First-principles data

Experiment gives PbCO3 (cerussite, Pnma) a refractive index of 2.08 (at 589 nm). We ran hybrid DFT (HSE06) on PbCO3 (Pmmn, #59) and found that its strong-absorption onset (α = 10 μm⁻¹) is 5.381 eV, its reflectance (589 nm) is 12.02 %, its index of refraction n for 589 nm light is 2.061, its k (589 nm) is 0.000, its index of refraction n for 193 nm light is 2.760 and its k (193 nm) is 0.772.

We ran DFT (r2SCAN) on Mg3TiRh4 (P4/mmm, #123) (+3.6% [001] uniaxial strain) and found that its DOS within ~0.2 eV of EF is 0.366 states/eV per atom and its uniaxial stress σ (positive in tension) is 5.353 GPa.

When MgZnO2 (alloy, P63mc) is measured, the band gap is 4.5 eV (film). When MgZnO2 (C2/m) is calculated with hybrid DFT (HSE06), the calculated Eg (direct) is 4.060 eV.

We ran optB86b-vdW on MnCo5Ga4 (P4/mmm, #123) and found that its DOS within ~0.2 eV of EF is 0.594 states/eV per atom, its electron spin polarization in an energy window around EF is 42.87 % and its maximum spin magnetic moment on a single atom is 2.799 Bohr magnetons.

We ran MS1 on NbNO5 (P4/nmm) and found that its orientationally averaged effective hole mass (harmonic average) is 2.263 m₀.

When NiCu10Al3 (P3m1, #156) (pressure: 4 GPa) is calculated with DFT (r2SCAN), the lattice parameter along the a axis is 2.600 angstrom, the c-axis lattice parameter is 28.24 angstrom, the mass per unit volume is 7.783 g/cm3, the average nearest-neighbour interatomic distance is 2.507 angstrom, the shortest center-to-vertex distance in the Cu coordination polyhedron is 2.471 angstrom and the maximum distance from Cu to its first-shell neighbors is 2.600 angstrom.

We ran DFT (r2SCAN) on ZrRuSi (Pnma, #62) and found that its mass per unit volume is 7.565 g/cm3, its average nearest-neighbour interatomic distance is 2.568 angstrom, its lattice parameter along the a axis is 6.509 angstrom, its lattice parameter b is 4.094 angstrom, its c-axis lattice parameter is 7.261 angstrom and its shortest interatomic distance involving Ru is 2.434 angstrom.

We ran BEEF-vdW on CsRbH2Cl4 (I422, #97) (pressure: 1 GPa) (remark: doubtful) and found that its orientationally averaged effective hole mass (harmonic average) is 1.548 m₀.

When NbCoCu4 (F-43m) is calculated with PET-OMat-S (machine-learned potential), the V/N is 12.6 Å³/atom.

We ran TASK on CsCoS2 (Immm) and found that its net spin moment is 0.98 μB per atom.

When AlAsSiS (P3m1, #156) (under biaxial strain of -1% in the (0001) plane) is calculated with r2SCAN+D3(BJ), the strong-absorption onset (α = 10 μm⁻¹) is 2.947 eV, the reflectance (589 nm) is 26.55 %, the index of refraction n for 589 nm light is 3.126, the k (589 nm) is 0.000, the index of refraction n for 193 nm light is 2.531 and the k (193 nm) is 2.200.

We ran mBJ on ZrTiGe2O8 (I-4, #82) (+2.4% biaxial strain parallel to (001), zero out-of-plane strain) and found that its orientationally averaged effective hole mass (harmonic average) is 1.129 m₀.